Ni4PdPt3 (I4/mmm); PBEsol+SOC; net spin moment 0.45 μB per atom
TaRhNiMn (I-4m2, tetragonal); PBEsol (remark: not the ground state); net spin moment 0.69 μB per atom
Co3RuPd4Si4 (I-42m); HSE12s (remark: doubtful: the cell isn't fully relaxed); net spin moment 0.41 μB per atom
inverse Heusler Mn2RuSn (F-43m, cubic), lattice fixed to that of Mn2FeSn; PBEsol (remark: doubtful); net spin moment 0.50 μB per atom
Sc3VO6 (R3); PBEsol; net spin moment 0.20 μB per atom
Pt3Co (Pm-3m, cubic); HSE06; net spin moment 0.82 μB per atom [observed: saturation moment per atom 0.7 μB]
L12 VPd3, under uniaxial strain of +0.75% in the [111] direction; PBEsol (remark: not the ground state; doubtful); net spin moment 0.30 μB per atom
gamma′-Ni3Al (Pm-3m), +1.6% biaxial strain in the (001) plane; AM05; net spin moment 0.15 μB per atom [observed: unstrained Ni3Al (Pm-3m): net moment 0.0563 μB/atom (at a low temperature)]
TaMnTe4 (P2/m, monoclinic); r2SCAN+SOC; net spin moment 0.67 μB per atom
CoFePt2 (I-4m2, tetragonal); TM (remark: not the ground state); net spin moment 0.33 μB per atom
Sc2TiGaO (P4/mmm, tetragonal); TM; net spin moment 0.10 μB per atom
RbCrTe2 (R3m); SCAN; net spin moment 0.75 μB per atom